First-principles data

With HSE06@PBE, we obtain for HfZrO4 (P-4m2) a calculated widest gap near the Fermi level of 6.304 eV and a calculated gap between filled and empty levels of 6.304 eV. Calculations on orthorhombic ordered Mg0.5Zn0.5O (Pmn21) with PBE+D3(BJ) yield a calculated widest gap near the Fermi level of 1.744 eV and a calculated gap between filled and empty levels of 1.744 eV. In the lab, Mg0.5Zn0.5O (alloy) shows a band gap of 4.5 eV (film, metastable solid solution). With HSE06, we obtain for Sb substituting for Ge in Ge3Si3N8 (P-6) (1 in 6) a calculated widest gap near the Fermi level of 2.959 eV and a calculated gap between filled and empty levels of 0.000 eV. With HSE06@PBE, we obtain for trigonal Al3As2Sb (P3m1) a calculated widest gap near the Fermi level of 1.038 eV and a calculated gap between filled and empty levels of 1.038 eV. Calculations on In3GaSe3S (P3m1) with HSE06 yield a calculated widest gap near the Fermi level of 1.342 eV and a calculated gap between filled and empty levels of 1.342 eV. Calculations on Cl(O) (next to 1 Zr) in tetragonal ordered PbZr0.5Ti0.5O3 (P4mm) (16.7% Cl-doped) with revPBE yield a calculated widest gap near the Fermi level of 1.751 eV and a calculated gap between filled and empty levels of 0.000 eV. With PBE0, we obtain for a neutral N interstitial in Co3O4 (Fd-3m) (28-atom cell) a calculated widest gap near the Fermi level of 2.533 eV, a calculated gap between filled and empty levels of 2.533 eV, a net spin moment of the cell of 1 μB and a largest spin moment on one atom of 2.782 μB. With PBE, we obtain for Pd3P2S8 (P-3m1) a calculated widest gap near the Fermi level of 1.370 eV and a calculated gap between filled and empty levels of 1.370 eV. As measured, it has a band gap of 2.0 eV (trigonal layered kagome, single crystal, optical transmittance). Calculations on WMoSe4 (Pmma) with HSEsol yield a calculated widest gap near the Fermi level of 1.374 eV and a calculated gap between filled and empty levels of 1.374 eV. In experiments on Mo0.5W0.5Se2 (monolayer, P63/mmc), the optical gap is 1.65 eV (monolayer, 12 K, photoluminescence). Calculations on A-La2O3 with HSE06 yield a calculated widest gap near the Fermi level of 5.328 eV and a calculated gap between filled and empty levels of 5.328 eV. Measurements on La2O3 (P-3m1) find a band gap of 5.4 eV. Calculations on a two-dimensional (2D) nanosheet of Zn2AsBr with LDA yield a calculated widest gap near the Fermi level of 0.684 eV and a calculated gap between filled and empty levels of 0.179 eV. Calculations on neutral Sc(Ga) in rhombohedral GaSc3O6 (R-3) (supercell size: 40 atoms) with HSEsol yield a calculated widest gap near the Fermi level of 5.949 eV and a calculated gap between filled and empty levels of 5.949 eV. With r²SCAN+rVV10, we obtain for tetragonal Hf2N2O (I4/mmm) a calculated widest gap near the Fermi level of 2.375 eV and a calculated gap between filled and empty levels of 2.375 eV. Calculations on monoclinic ordered KCl0.6Br0.4 (C2/m) with HSE06@PBE yield a calculated widest gap near the Fermi level of 5.667 eV and a calculated gap between filled and empty levels of 5.667 eV. With HSE06, we obtain for Bi(Mg) in MgO (12.5% Bi-doped) a calculated widest gap near the Fermi level of 3.841 eV and a calculated gap between filled and empty levels of 0.000 eV. As measured, undoped MgO (Fm-3m) has a band gap of 7.7 eV (direct, optical). Calculations on Ga(C) in monoclinic SiCO4 (P21) (1/4 substitution) with PBEsol+D3 yield a calculated widest gap near the Fermi level of 5.187 eV and a calculated gap between filled and empty levels of 0.000 eV. Calculations on Sn substituting for As (next to 4 Al) in InAlAsSb (P3m1) (11.1% Sn) with r²SCANh yield a calculated widest gap near the Fermi level of 0.477 eV and a calculated gap between filled and empty levels of 0.000 eV. Calculations on Pb(Cr) in monoclinic CuCrO2 (C2/m) (1/8 substitution) with r²SCAN yield a calculated widest gap near the Fermi level of 1.036 eV and a calculated gap between filled and empty levels of 0.386 eV. In the lab, undoped CuCrO2 (R-3m) shows a band gap of 3.2 eV. With revPBE+D3(BJ), we obtain for neutral F(i) in orthorhombic SiO2 (C2221) (supercell size: 36 atoms) a calculated widest gap near the Fermi level of 6.151 eV and a calculated gap between filled and empty levels of 0.295 eV. Experiment gives undoped SiO2 (amorphous) a band gap of 8.9 eV (approximate). Calculations on Sn2SiGeO8 (Immm) with HSE06@PBE yield a calculated widest gap near the Fermi level of 3.396 eV and a calculated gap between filled and empty levels of 3.396 eV. Calculations on trigonal ordered MoS1.5Se0.5 (P3m1) with HSE06@PBE (remark: doubtful: the step to a band edge, which was taken from another method's bands, may not hold here) yield a calculated widest gap near the Fermi level of 1.204 eV and a calculated gap between filled and empty levels of 1.204 eV. Measurements on MoS1.5Se0.5 (alloy, P63/mmc) find an optical gap of 1.79 eV (1 layer, photoluminescence). Calculations on In(Sc) (site 1 of 3) in monoclinic Sc5AlN6 (C2/m) (1/10 substitution) with PBE0 yield a calculated widest gap near the Fermi level of 2.356 eV and a calculated gap between filled and empty levels of 2.356 eV. Calculations on neutral V(O) in rhombohedral InGaO3 (R-3) (supercell size: 40 atoms) with HSE06@PBE yield a calculated widest gap near the Fermi level of 1.906 eV and a calculated gap between filled and empty levels of 1.906 eV. Measurements on undoped InGaO3 (β-Ga2O3 type, C2/m) find a band gap of 3.3 eV (approximate). With PBE, we obtain for orthorhombic HfWO5 (Pmm2) a calculated widest gap near the Fermi level of 0.213 eV and a calculated gap between filled and empty levels of 0.213 eV.